Calculated properties

PNO2F6 in C2/m (-2% biaxial strain in the (001) plane) was studied in rev-vdW-DF2 (remark: doubtful), where its hole mass (harmonic mean over directions) equals 8.817 m_e. Cd₄ZnHgSe₅Te in Cm was studied in hybrid DFT (HSE06), where its lattice constant a equals 16.11 Å, its lattice constant b equals 4.338 Å, its lattice constant c equals 10.36 Å, its density equals 5.897 g/cm³, its mean distance to the nearest neighbour equals 2.618 Å and its β of the conventional cell equals 105.6 °. RuPN in Pmn2₁ (Pm-ordered) was studied in PET-OMat-S (machine-learned potential), where its volume equals 11.6 Å³/atom. Within DFT (r2SCAN), zirconium manganese rhodium germanide (ZrMnRhGe) in F4̄3m (using the TiMnRhGe cell parameters) is found to have a net moment of 0.00 μB/atom. Zn3Se2Te in I-4m2 (+3% uniaxial strain along [100], other dimensions held) was studied in WC+SOC, where its mean electron mass equals 0.06 m_e. platinum nickel selenide (Pt₃NiSe₈) in R3̄m was studied in r²SCAN+rVV10, where its density of states within about 0.4 eV of the Fermi level equals 0.204 states/eV per atom. Within DFT-PBEsol, Co₂MnGa intermetallic in P4/mmm (ordered, space group P4/mmm, 33% unlike pairs) is found to have a net moment of 1.06 μB/atom. In the lab, Co2MnGa (L21 full Heusler (Cu2MnAl type), Fm-3m) shows a saturation moment per atom of 1.012 μB (magnetometry). Fe₂Sn intermetallic in P3̄m1 (ferromagnetic) was studied in hybrid DFT (HSE06), where its calculated band gap equals 0.00 eV. RbCoO6I in P312 was studied in DFT-PBEsol, where its density of states within about 0.2 eV of the Fermi level equals 0.510 states/eV per atom, its spin polarisation near the Fermi level equals -99.12 % and its largest spin moment on one atom equals 0.686 μB. barium vanadium lead oxide (BaV₂PbO₆) in P4/mmm was studied in DFT-PBEsol (remark: doubtful), where its volume equals 11.6 Å³/atom. PtAu₂AgIn₂ intermetallic in R3m was studied in DFT (LDA), where its density of states within about 0.2 eV of the Fermi level equals 0.393 states/eV per atom. CaB4O7 in Cmcm (+3.6% biaxial strain in the (001) plane, other dimensions held) was studied in DFT-PBEsol, where its hole mass (harmonic mean over directions) equals 2.794 m_e, its energy relative to the unstrained cell equals 27.89 meV/atom and its mean in-plane stress, positive in tension equals 13.84 GPa.